Calculated properties

Q: What does HSE06 give for NaI·2H₂O (P-1)?
A: The calculated least direct gap is 4.96 eV, the calculated band gap with spin-orbit coupling is 4.72 eV and the calculated least direct gap with spin-orbit coupling is 4.72 eV.

When SnMg2S4 (Pnma) is measured, the band gap is 2.05 eV (orthorhombic, approximate).
Task: estimate the HSE06 result for SnMg₂S₄ (Pnma).
Answer: calculated least direct gap 3.24 eV, calculated band gap with spin-orbit coupling 3.22 eV and calculated least direct gap with spin-orbit coupling 3.22 eV

Q: What does HSE06 give for NiMg₂Na₂H₆ (Pnma)?
A: The calculated least direct gap is 2.60 eV and the calculated band gap with spin-orbit coupling is 2.60 eV.

Task: estimate the r2SCAN+rVV10 result for AlCl₄ (P-1).
Answer: calculated least direct gap 3.30 eV

Experiment gives LiMn2O4 (Fd-3m) a band gap of 1.2 eV.
Q: What does r2SCAN+U give for LiMn2O4 (C2/m)?
A: The calculated least direct gap is 1.06 eV.

Task: estimate the r2SCAN+rVV10 result for PdAgSbSe₃ (P2₁2₁2₁).
Answer: calculated least direct gap 0.65 eV and calculated band gap with spin-orbit coupling 0.58 eV

Task: estimate the HSE06 result for C₁₈H₂₀N₆O₁₀ (C2).
Answer: calculated least direct gap 3.05 eV and calculated band gap with spin-orbit coupling 2.88 eV

Q: What does HSE06 give for Ba₂AlTaO₆ (barium aluminum tantalate) (Fm-3m)?
A: The calculated least direct gap is 5.18 eV, the calculated band gap with spin-orbit coupling is 5.08 eV and the calculated least direct gap with spin-orbit coupling is 5.08 eV.

Task: estimate the HSE06 result for Mo₆FeNa₉O₂₄ (R-3).
Answer: calculated least direct gap 4.30 eV

Q: What does r2SCAN+rVV10 give for C₄H₁₀CaN₂O₁₀ (C2/c)?
A: The calculated least direct gap is 4.00 eV.

Task: estimate the HSE06 result for FrK2H3 (P-3m1).
Answer: calculated least direct gap 3.26 eV, calculated band gap with spin-orbit coupling 3.23 eV and calculated least direct gap with spin-orbit coupling 3.23 eV

Task: estimate the HSE06 result for Nb₂MnS₆ (C2/m).
Answer: calculated least direct gap 0.45 eV

Task: estimate the HSE06 result for MgP4O11 (P21/c).
Answer: calculated least direct gap 7.32 eV and calculated band gap with spin-orbit coupling 7.30 eV

Task: estimate the HSE06 result for Li3YBi2S6 (C2/m).
Answer: calculated least direct gap 2.89 eV, calculated band gap with spin-orbit coupling 1.98 eV and calculated least direct gap with spin-orbit coupling 2.36 eV

Q: What does HSE06 give for V₂Mg₂BaO₈ (I4₁/acd)?
A: The calculated least direct gap is 5.27 eV and the calculated band gap with spin-orbit coupling is 5.22 eV.

Q: What does HSE06 give for Rb₄PoO₄ (P-1)?
A: The calculated least direct gap is 3.33 eV, the calculated band gap with spin-orbit coupling is 3.17 eV and the calculated least direct gap with spin-orbit coupling is 3.20 eV.

Experiment gives Zr3N4 (Pnma) a band gap of 1.8 eV (optical absorption). Experiment gives Zr3N4 (cubic Th3P4 type, I-43d) a band gap of 1.6 eV (direct; spectroscopy combined with theory, soft X-ray spectroscopy).
Q: What does GW (G0W0@r2SCAN) give for orthorhombic zirconium(IV) nitride?
A: The calculated least direct gap is 1.96 eV, the quasiparticle weight at valence top is 0.76, the quasiparticle weight at conduction bottom is 0.79, the calculated band gap with spin-orbit coupling is 1.94 eV and the calculated least direct gap with spin-orbit coupling is 1.96 eV.

Q: What does HSE06 give for C₁₄H₂₂CoN₄O₁₂ (P-1)?
A: The calculated least direct gap is 3.99 eV.

Task: estimate the HSE06 result for Yb₂O₆S (C2/c).
Answer: calculated least direct gap 4.28 eV

Task: estimate the HSE06 result for Tl₂LiNaCl₈ (I-4).
Answer: calculated least direct gap 3.28 eV, calculated band gap with spin-orbit coupling 3.27 eV and calculated least direct gap with spin-orbit coupling 3.27 eV

Q: What does r2SCAN+rVV10 give for PuZnKTe₃ (Cmcm)?
A: The calculated least direct gap is 0.73 eV and the calculated band gap with spin-orbit coupling is 0.38 eV.

Q: What does HSE06 give for Mo₃ThRb₂O₁₂ (C2/c)?
A: The calculated least direct gap is 5.04 eV, the calculated band gap with spin-orbit coupling is 5.04 eV and the calculated least direct gap with spin-orbit coupling is 5.04 eV.

Task: estimate the HSE06 result for PuUCl₆ (R-3).
Answer: calculated least direct gap 1.70 eV

Q: What does HSE06 give for SnSbO₄ (Cmmm)?
A: The calculated least direct gap is 2.10 eV, the calculated band gap with spin-orbit coupling is 1.21 eV and the calculated least direct gap with spin-orbit coupling is 2.10 eV.

Q: What does HSE06 give for MoNbTa₂Te₈ (Imm2)?
A: The calculated least direct gap is 0.32 eV.

Task: estimate the HSE06 result for AgKSe (P4/nmm).
Answer: calculated least direct gap 1.43 eV and calculated band gap with spin-orbit coupling 1.36 eV

Task: estimate the HSE06 result for NpPb₂RbBr₈ (P2/m).
Answer: calculated least direct gap 3.04 eV

Task: estimate the HSE06 result for ZrPdTe₂ (P3m1).
Answer: calculated least direct gap 1.15 eV, calculated band gap with spin-orbit coupling 0.46 eV and calculated least direct gap with spin-orbit coupling 1.09 eV

Q: What does HSE06 give for MnLiK₂Cl₅ (Cmc2₁)?
A: The calculated least direct gap is 5.39 eV.

Q: What does HSE06 give for MnSr₂N₃ (Cmce)?
A: The calculated least direct gap is 1.65 eV.

Task: estimate the HSE06 result for SnBeCl₄ (Pmn2₁).
Answer: calculated least direct gap 4.07 eV, calculated band gap with spin-orbit coupling 3.75 eV and calculated least direct gap with spin-orbit coupling 3.93 eV

Q: What does r2SCAN give for PbNa (I4₁/acd)?
A: The calculated least direct gap is 0.35 eV and the calculated band gap with spin-orbit coupling is 0.35 eV.